Calculated properties

r²SCAN predicts that TiIrGe (No. 62) has a density of 11.37 g/cm³, a mean distance to the nearest neighbour of 2.525 Å, a lattice constant a of 6.294 Å, a lattice constant b of 3.944 Å, a lattice constant c of 7.361 Å and a mean distance from Ge to its 9 nearest neighbours of 2.614 Å. Experiment gives it a = 6.267, b = 3.944, c = 7.362 Å (polycrystal, 295 K, powder XRD, on the paper's own axes).

r²SCAN predicts that Ta2ReMn (Pmma) has a density of 16.43 g/cm³, a mean distance to the nearest neighbour of 2.659 Å, a lattice constant a of 4.434 Å, a lattice constant b of 3.128 Å, a lattice constant c of 8.788 Å and a mean distance from Re to its 14 nearest neighbours of 2.904 Å.

r²SCAN predicts that Hf4Zr3Ti3Cu2 (R-3m) has a density of 8.882 g/cm³, a mean distance to the nearest neighbour of 2.731 Å, a lattice constant a of 5.747 Å, a lattice constant c of 24.67 Å and a mean distance from Cu to its 6 nearest neighbours of 2.643 Å.

r²SCAN predicts that Cd5STe3Se (No. 8) has a density of 6.819 g/cm³, a mean distance to the nearest neighbour of 2.803 Å, a lattice constant a of 13.14 Å, a lattice constant b of 5.902 Å, a lattice constant c of 9.325 Å and a β of the conventional cell of 134.7 °.

PBEsol predicts that Na2PuCl6 (C2/m) has a density of 3.313 g/cm³, a mean distance to the nearest neighbour of 2.605 Å, a lattice constant a of 12.03 Å, a lattice constant b of 7.237 Å, a lattice constant c of 6.716 Å and a β of the conventional cell of 120.5 °.

r²SCAN gives HfZn3Al2Ga (No. 12) a density of 6.647 g/cm³, a mean distance to the nearest neighbour of 2.760 Å, a lattice constant a of 9.638 Å, a lattice constant b of 5.516 Å, a lattice constant c of 5.661 Å and a β of the conventional cell of 124.2 °.

HSE06 gives ZnCdMnNbO6 (No. 1) a density of 6.187 g/cm³, a mean distance to the nearest neighbour of 1.940 Å, a lattice constant a of 5.153 Å, a lattice constant b of 5.345 Å, a lattice constant c of 5.441 Å and a mean distance from Zn to its 3 nearest neighbours of 2.062 Å.

r²SCAN predicts that Li5AgV2S6Se2 (No. 8) has a density of 2.321 g/cm³, a mean distance to the nearest neighbour of 2.281 Å, a lattice constant a of 14.21 Å, a lattice constant b of 8.590 Å, a lattice constant c of 8.399 Å and a β of the conventional cell of 123.9 °.

r²SCAN predicts that Zn2SnGeN4 (No. 7) has a density of 6.319 g/cm³, a mean distance to the nearest neighbour of 1.932 Å, a lattice constant a of 5.340 Å, a lattice constant b of 5.658 Å, a lattice constant c of 8.467 Å and a β of the conventional cell of 129.0 °.

r²SCAN predicts that Cd4SeSPo2 (I-4) has a density of 6.300 g/cm³, a mean distance to the nearest neighbour of 2.667 Å, a lattice constant a of 6.382 Å, a lattice constant c of 12.67 Å, a mean distance from S to its 4 nearest neighbours of 2.569 Å and a mean distance from Se to its 4 nearest neighbours of 2.671 Å.

r²SCAN gives BaAlGaSe4 (No. 40) a density of 4.445 g/cm³, a mean distance to the nearest neighbour of 2.540 Å, a lattice constant a of 11.49 Å, a lattice constant b of 11.44 Å, a lattice constant c of 6.251 Å and a mean distance from Ga to its 4 nearest neighbours of 2.425 Å.

HSE06 predicts that Zr3MoN6 (No. 36) has a density of 6.125 g/cm³, a mean distance to the nearest neighbour of 1.969 Å, a lattice constant a of 8.545 Å, a lattice constant b of 10.88 Å, a lattice constant c of 5.289 Å and a mean distance from Mo to its 4 nearest neighbours of 1.840 Å.

r²SCAN gives Ba2SrAg3O6 (C2/m) a density of 6.714 g/cm³, a mean distance to the nearest neighbour of 2.275 Å, a lattice constant a of 9.361 Å, a lattice constant b of 6.009 Å, a lattice constant c of 6.969 Å and a β of the conventional cell of 99.44 °.

r²SCAN predicts that chalcopyrite AgInSe2 (I-42d) has a density of 5.630 g/cm³, a mean distance to the nearest neighbour of 2.621 Å, a lattice constant a of 6.148 Å, a lattice constant c of 11.88 Å and a mean distance from Se to its 4 nearest neighbours of 2.633 Å. In the lab, it shows a density of 5.82 g/cm³ (chalcopyrite, 298 K) and a = 6.102, c = 11.69 Å (chalcopyrite, 298 K).

r²SCAN gives Sr2MoW3S12 (No. 5) a density of 4.676 g/cm³, a mean distance to the nearest neighbour of 2.397 Å, a lattice constant a of 14.10 Å, a lattice constant b of 10.68 Å, a lattice constant c of 5.980 Å and a β of the conventional cell of 107.8 °.

r²SCAN gives Sc2Zr2Fe2SiGe3 (Cm) a density of 6.320 g/cm³, a mean distance to the nearest neighbour of 2.481 Å, a lattice constant a of 9.964 Å, a lattice constant b of 3.949 Å, a lattice constant c of 9.606 Å and a β of the conventional cell of 118.8 °.

r²SCAN gives RbTlTaSBr5 (No. 44) a density of 5.237 g/cm³, a mean distance to the nearest neighbour of 2.747 Å, a mean distance from Tl to its 12 nearest neighbours of 3.702 Å and a mean distance from Rb to its 12 nearest neighbours of 3.701 Å.

r²SCAN predicts that CoPt2Si3 (P21/m) has a density of 11.05 g/cm³, a mean distance to the nearest neighbour of 2.368 Å, a lattice constant a of 5.887 Å, a lattice constant b of 3.342 Å, a lattice constant c of 8.160 Å and a β of the conventional cell of 92.75 °.

r²SCAN predicts that Al8N4As3P (No. 8) has a density of 3.595 g/cm³, a mean distance to the nearest neighbour of 2.032 Å, a lattice constant a of 11.18 Å, a lattice constant b of 6.936 Å, a lattice constant c of 8.408 Å and a β of the conventional cell of 131.6 °.

r²SCAN gives Ti2CoGe (No. 26) a density of 6.402 g/cm³, a mean distance to the nearest neighbour of 2.437 Å, a lattice constant a of 3.750 Å, a lattice constant b of 5.068 Å, a lattice constant c of 6.204 Å and a mean distance from Ti to its 7 nearest neighbours of 2.618 Å.

PBEsol predicts that WTaMoRu5 (No. 8) has a density of 13.93 g/cm³, a mean distance to the nearest neighbour of 2.602 Å, a lattice constant a of 8.834 Å, a lattice constant b of 5.555 Å, a lattice constant c of 6.444 Å and a β of the conventional cell of 133.2 °.

PBEsol gives Fe3CoSn4 (No. 229) (remark: not the ground state) a density of 9.857 g/cm³, a mean distance to the nearest neighbour of 2.677 Å, a lattice constant a of 6.182 Å, a mean distance from Co to its 8 nearest neighbours of 2.677 Å and a mean distance from Fe to its 8 nearest neighbours of 2.677 Å.

r²SCAN predicts that Cr4AgZnTe4Se4 (Imm2) has a density of 5.993 g/cm³, a mean distance to the nearest neighbour of 2.563 Å, a lattice constant a of 7.719 Å, a lattice constant b of 7.793 Å, a lattice constant c of 11.12 Å and a mean distance from Te to its 4 nearest neighbours of 2.713 Å.

HSE06 predicts that Ba8SiGeBr8 (No. 2) has a density of 3.827 g/cm³, a mean distance to the nearest neighbour of 3.269 Å, a lattice constant a of 8.493 Å, a lattice constant b of 9.677 Å, a lattice constant c of 10.62 Å and a mean distance from Si to its 6 nearest neighbours of 3.237 Å.

r²SCAN predicts that Re8CrFeSi6 (I-42m) has a density of 13.92 g/cm³, a mean distance to the nearest neighbour of 2.446 Å, a lattice constant a of 9.384 Å, a lattice constant c of 4.785 Å, a mean distance from Cr to its 6 nearest neighbours of 2.467 Å and a mean distance from Fe to its 6 nearest neighbours of 2.440 Å.

HSE06 gives α-LaS2 (No. 14) a density of 4.878 g/cm³, a mean distance to the nearest neighbour of 2.618 Å, a lattice constant a of 8.167 Å, a lattice constant b of 4.132 Å, a lattice constant c of 8.192 Å and a β of the conventional cell of 90.13 °. Experiment gives LaS2 (phase not stated) a density of 4.83 g/cm³ (293 K).

r2SCAN+rVV10 predicts that Sn4Ge4SeS7 (No. 1) has a density of 4.783 g/cm³, a mean distance to the nearest neighbour of 2.485 Å, a lattice constant a of 4.474 Å, a lattice constant b of 7.591 Å, a lattice constant c of 10.93 Å and a mean distance from S to its 3 nearest neighbours of 2.542 Å.

r²SCAN predicts that Ca3Zn5Ru2O12 (R32) has a density of 5.401 g/cm³, a mean distance to the nearest neighbour of 2.067 Å, a lattice constant a of 9.120 Å, a lattice constant c of 10.77 Å, a mean distance from Ca to its 6 nearest neighbours of 2.464 Å and a mean distance from Zn to its 6 nearest neighbours of 2.217 Å.

HSE06 predicts that Li2PbS2Se (No. 36) has a density of 4.166 g/cm³, a mean distance to the nearest neighbour of 2.466 Å, a lattice constant a of 12.30 Å, a lattice constant b of 7.054 Å, a lattice constant c of 6.694 Å and a mean distance from Pb to its 4 nearest neighbours of 2.559 Å.

r²SCAN gives HfZrNbVN4 (No. 1) a density of 8.864 g/cm³, a mean distance to the nearest neighbour of 2.124 Å, a lattice constant a of 5.396 Å, a lattice constant b of 6.268 Å, a lattice constant c of 6.359 Å and a mean distance from Hf to its 6 nearest neighbours of 2.206 Å.

PBEsol gives In2Ga2BNP4 (Cm) a density of 4.776 g/cm³, a mean distance to the nearest neighbour of 2.104 Å, a lattice constant a of 12.09 Å, a lattice constant b of 3.693 Å, a lattice constant c of 9.231 Å and a β of the conventional cell of 119.1 °.

r²SCAN gives Cu4SiGeTe6 (Cm) a density of 5.867 g/cm³, a mean distance to the nearest neighbour of 2.548 Å, a lattice constant a of 7.289 Å, a lattice constant b of 12.58 Å, a lattice constant c of 7.287 Å and a β of the conventional cell of 108.3 °.